First-principles data

## cotunnite-type calcium fluoride (010) surface, 3.6 Å thick film
PBEsol results
computed Eg: 8.00 eV
observed: bulk CaF2 (Fm-3m): band gap = 11.8 eV

## WSeTe (space group P63mc)
HSE06@PBE results
computed Eg: 1.17 eV

## PtHfS2Se2 (110) surface (space group Imm2), 15.8 Å thick film
HSE06+D3(BJ)-ATM results
computed Eg: 0.89 eV

## 2H-molybdenum ditelluride, 2D form, 1L
r2SCAN+rVV10 results
computed Eg: 1.17 eV
observed: MoTe2 (P63/mmc): optical gap = 1.1 eV (nanostructure, 1 layer, absorption spectrum)

## Bi2SeSI2 (space group Pmc21)
AM05 results
remark: doubtful: it relaxed to a cell whose proportions differ from the given one's by over 8%
computed Eg: 1.63 eV

## SnOS (space group P213), (001) surface, 11.5 Å film
HSE06@PBE results
computed Eg: 1.98 eV

## Pt3S2Se4 (space group C2/m), sheet, 1 layer
LDA results
computed Eg: 1.38 eV

## InAl3Ga4P8 (space group Pm)
HSE06 results
computed Eg: 2.23 eV

## HfSiSn2O8 (space group Immm)
PBE0@PBE results
computed Eg: 4.38 eV

## TiTa2Si6 (space group C222)
vdW-DF2 results
computed Eg: 0.00 eV

## MgZnO2 (space group Pmc21), (010) surface, 22.4 Å film
PBEsol results
computed Eg: 1.61 eV
observed: Mg0.5Zn0.5O (alloy): band gap = 4.5 eV (film, metastable solid solution)

## MnMoO4 (manganese molybdate) (space group P2/c), (001) surface plane, 7.1 Å thick film
r2SCAN results
remark: not the ground state
computed Eg: 0.00 eV

## alpha-cristobalite silica (001) surface (space group P43212), 8.8 Å thick film
HSE06@PBE results
computed Eg: 5.54 eV
observed: bulk SiO2 (quartz, P3121): band gap = 9.0 eV (approximate)

## Ti2N2O (010) surface (space group Cmc21), 12.0 Å thick film
LDA results
computed Eg: 1.98 eV

## GaInS2 (space group Pmn21)
WC results
computed Eg: 1.28 eV

## SrMg2Bi2 (space group P-3m1), (11-20) surface, 7.3 Å film
HSE06@PBE results
computed Eg: 0.98 eV

## SrI2 (space group Pnma), (100) surface, 18.9 Å film
HSE06@PBE results
computed Eg: 4.75 eV

## VO2 (vanadium dioxide), (100) slab, approximately 11 Å thick, with Se on the outermost O sites
HSE06+D3(BJ)-ATM results
computed Eg: 0.00 eV

## Pb3SnSSe2Te (space group Pmmm)
HSE06 results
remark: doubtful: the step to a band edge, which was taken from another method's bands, may not hold here
computed Eg: 0.00 eV

## AlGaPSb (space group R3m)
HSE06@PBE results
computed Eg: 0.97 eV

## InGa2P2As (space group Cm), (010) surface, 4.0 Å film
PBEsol results
computed Eg: 1.68 eV

## C (carbon) (space group Fmmm)
HSE06 results
computed Eg: 0.00 eV
observed: C (diamond, Fd-3m): band gap = 5.33 eV (indirect)

## Mo2CuLi2O8 (space group P-1)
PBE0 results
computed Eg: 3.98 eV
observed: Mo2CuLi2O8 (phase not stated): band gap = 1.54 eV (n-type, solid-state synthesised)

## HfRh3 (space group Pm-3m), (111) surface, 4.5 Å film
PBE results
computed Eg: 0.00 eV
observed: bulk HfRh3 (Cu3Au type, Pm-3m): band gap = 0 eV (a metal, no gap)